C2H15MgNO11S (P-1): theory against experiment

### Volume
| source | value | notes |
|---|---|---|
| r2SCAN+rVV10 | 8.17 Å³/atom | calculated |
| experiment | 8.62 Å³/atom | 293 K, diffraction |